Calculated properties

PtGeS (space group Pca21); r2SCAN+rVV10; magnetic moment per atom 0.00 μB per atom
CuAu-type InGaAs2; HSE06 hybrid DFT; magnetic moment per atom 0.00 μB per atom
HfNb3C4 (space group C2/m, #12); r2SCAN meta-GGA; magnetic moment per atom 0.00 μB per atom
Mn3FeRh2As3 (space group Amm2, #38); r2SCAN meta-GGA; magnetic moment per atom 1.03 μB per atom
Ca3In2O6 (space group Pmc21, #26); HSE06 hybrid DFT; magnetic moment per atom 0.00 μB per atom
BaAl4 (space group I4/mmm, #139); r2SCAN meta-GGA; magnetic moment per atom 0.00 μB per atom
Y2Mn2O7 (space group Fd-3m, #227); r2SCAN+U; magnetic moment per atom 0.55 μB per atom; vs expt.: saturation moment per atom 0.4818 μB (powder, 5 K, magnetization versus field)
Sn8O8(SO4)7(SeO4) (space group C2); r2SCANh; magnetic moment per atom 0.00 μB per atom
AsSe2S (space group P1, #1); vdW-DF-cx; magnetic moment per atom 0.00 μB per atom
Sn2O3 (space group R-3); HSE06 hybrid DFT; magnetic moment per atom 0.00 μB per atom
Co2Ga (space group Pnma, #62); r2SCAN meta-GGA; magnetic moment per atom 1.02 μB per atom
ScCoGa5 (space group P4/mmm, #123); r2SCAN meta-GGA; magnetic moment per atom 0.00 μB per atom
CuIn15Te8S16 (space group Cm); HSEsol; magnetic moment per atom 0.05 μB per atom
Ca2SnN2 (space group P42/mbc); r2SCAN meta-GGA; magnetic moment per atom 0.00 μB per atom
Co2NiGe2 (space group Pmma, #51); GGA-PBEsol; magnetic moment per atom 0.00 μB per atom
K2PtIn (space group P4/nmm); r2SCAN meta-GGA; magnetic moment per atom 0.00 μB per atom
FeB-type hafnium monoboride (space group Pnma, #62); r2SCAN meta-GGA; magnetic moment per atom 0.00 μB per atom
AgZnB4C16N16 (space group C2/m, #12); r2SCAN+rVV10 (remark: the magnetic order is undecided); magnetic moment per atom 0.03 μB per atom
V3AsN (space group Cmcm, #63); GGA-PBEsol; magnetic moment per atom 0.00 μB per atom
Bi2ZrO5 (space group Pnma, #62); r2SCANh; magnetic moment per atom 0.00 μB per atom
Hf3CuO (space group Cmcm, #63); r2SCAN meta-GGA; magnetic moment per atom 0.00 μB per atom
Pa2Mo (space group I4/mmm, #139); r2SCAN meta-GGA; magnetic moment per atom 0.00 μB per atom
IrPS (space group P213); r2SCAN+rVV10; magnetic moment per atom 0.00 μB per atom
CoBeGe2P4 (space group I-4, #82); r2SCAN meta-GGA; magnetic moment per atom 0.38 μB per atom